Simulation summary

A neutral Si interstitial in CoNiSi4 [P4/mmm] (24-atom cell, from the pure elements) was studied in PET-OMat-S (machine-learned potential), where its formation energy E_f equals 3.63 eV.
The (110) face of zinc-blende AlAs [F-43m] (10.0 Å thin film) was studied in DFT-PBEsol, where its surface energy per unit area equals 0.81 J/m2.
Within PET-OMat-S (machine-learned potential), Fe4Mn2CoPt [P4/mmm] is found to have a cell volume per atom of 12.1 A^3/atom.
Within PET-OMAD-S (machine-learned potential), Se_S× (site 1 of 3) in Sn4S5Se3 [R3m] (24-atom supercell, referenced to the pure elements) is found to have a formation energy E_f of 0.15 eV.
In2CoMn [P4/mmm] was studied in DFT-PBEsol, where its DOS near EF (about ±0.4 eV) equals 1.028 states/eV per atom, its spin polarization ratio near the Fermi energy equals -50.95 % and its largest local magnetic moment (spin contribution) equals 3.247 Bohr magnetons.
Within DFT (r2SCAN), Sn2Zn4SiGeN8 [P1] is found to have a crystal density of 6.099 g/cm3, a mean nearest-neighbour (NN) spacing of 1.894 angstrom, an a of 5.296 angstrom, a b of 5.604 angstrom, a c lattice constant of 6.529 angstrom and a Si–neighbour distance averaged over the 4 closest atoms of 1.759 angstrom.
The (001) face of NaCl-type BiLu (15.5 Å thin film) was studied in revPBE, where its vacuum work function equals 3.66 eV.
InGe2NbO8 [I-4m2] was studied in SevenNet-l3i5+D3(BJ) (machine-learned potential), where its bulk modulus B equals 191 GPa.
Within DFT-PBE, Ga_Ge (3-fold site) in GeSiCSn [R3m] (on 1 of 8 sublattice sites) is found to have a ΔE_sub of 0.27 eV.
The (001) surface of rock-salt MgS [Fm-3m] (10.4 Å film) was studied in DFT (LDA) (remark: doubtful: it includes the strain energy of another functional's geometry), where its surface energy per unit area equals 0.68 J/m2.
A sheet of CoICl was studied in optB86b-vdW, where its vacuum work function equals 5.12 eV.
Within r2SCAN+D3(BJ), GaInCdS4 [Ama2] (remark: doubtful: it includes the strain energy of another functional's geometry) is found to have a mixing enthalpy with respect to Ama2 CdIn2S4 and Ama2 CdGa2S4 of -19.62 meV atom⁻¹.
Within DFT (LDA), Mg_In (site 2 of 3) in Al2In3As5 [R3m] (on 1 of 12 sublattice sites) (remark: doubtful: it includes the strain energy of another functional's geometry) is found to have a ΔE_sub of -0.05 eV.
A 2D sheet of Sn3S2Se4 [C2/m] (number of layers: 2) was studied in PBE+D3(BJ), where its CBM depth below vacuum equals 5.25 eV.
A (100)-oriented slab of MgSiO3 (slab thickness of about 10 Å, indexed in the ordered cell, Si atoms nearest the surface replaced with Sn) was studied in HSE06@PBE, where its VBM depth below vacuum equals 7.81 eV.
Vac_Se× (site 3 of 4) in Bi2MnSe4 [P-1] (28-atom host supercell) was studied in DFT-PBE (remark: not the ground state), where its total spin magnetic moment of the cell equals 20 Bohr magnetons and its largest local magnetic moment (spin contribution) equals 4.623 Bohr magnetons.
Within DFT-PBEsol, In3As2Sb [P3m1] is found to have a cell volume per atom of 30.3 A^3/atom.
The (11-20) face of CoPtO2 delafossite (8.4 Å thin film) was studied in r2SCAN+rVV10, where its DOS near EF (about ±0.2 eV) equals 0.384 states/eV per atom.
Within r2SCAN+D3(BJ)-ATM, Zn_Sn× (site 2 of 2) in ZnSn3O4 [Pmm2] (32-atom host supercell) is found to have a theoretical widest band gap in the vicinity of the Fermi level of 1.106 eV and a theoretical electronic gap between occupied and empty levels of 1.106 eV.
Within rev-vdW-DF2, the (001) face of Nb4N5 [I4/m] (8.6 Å thin film) is found to have a vacuum work function of 3.62 eV.
Within EAM (force field), PtCu [P4/mmm] is found to have a Voigt–Reuss–Hill shear modulus of 52.01 GPa, an isotropic Young's modulus in the Voigt–Reuss–Hill (VRH) scheme of 143.2 GPa, a ν_VRH of 0.377, a longitudinal wave speed cL in a polycrystal of 3.958 km/s, a speed of sound (shear waves, polycrystal) of 1.760 km/s and a Debye characteristic temperature from elastic data of 252.8 K. Experimentally, PtCu (R-3m) has a Debye temperature of 313.6 K (calorimetric, specific heat below 30 K).
Within rev-vdW-DF2, Cl_Se (site 2 of 4) in Pt5S2Se8 [P-3m1] (on 1 of 32 sublattice sites) is found to have a DOS near EF (about ±0.4 eV) of 0.254 states/eV per atom.
Within DFT (r2SCAN), the (100) face of GeSi5 [Imm2] (H-terminated 3.9 Å slab) is found to have a VBM depth below vacuum of 5.22 eV.
Within DFT-PBE, GaAlFeF9 [P3m1] is found to have a largest local magnetic moment (spin contribution) of 4.193 Bohr magnetons.
Vac_Ba× in cubic ZrBaO3 (35-atom host supercell) was studied in DFT-PBEsol, where its average displacement of first-nearest-neighbor atoms away from the defect site equals 0.125 angstrom and its maximum atomic displacement in the host lattice equals 0.149 angstrom.
The (11-20) face of α-GaLiO2 [R-3m] (8.7 Å thin film) was studied in SevenNet-0 (machine-learned potential), where its surface energy per unit area equals 1.35 J/m2.
A sheet of NbS2 [P63/mmc] (1 layer) was studied in PBE+D3(BJ), where its cleaving energy equals 0.59 J/m2.
VInLi3NaO6 [P1] was studied in PET-OMAD-S+D3(BJ) (machine-learned potential), where its cell volume per atom equals 11.7 A^3/atom.
Within DFT-PBE, O_i× in S [P3121] (24-atom supercell, referenced to the pure elements) (remark: doubtful: it includes the strain energy of another functional's geometry) is found to have a formation energy E_f of -0.88 eV.
Within WC, the (11-20) face of TaTiC2 [R-3m] (6.2 Å thin film) is found to have a vacuum work function of 3.87 eV.
Pt4GeSi3 [Pm] was studied in DFT (r2SCAN), where its cell volume per atom equals 15.4 A^3/atom.
Within PBEsol+D3(BJ), a neutral Si vacancy in willemite-II Si3N4 [I-43d] (28-atom cell, Si-rich) (remark: doubtful: it includes the strain energy of another functional's geometry) is found to have a formation energy E_f of 10.78 eV.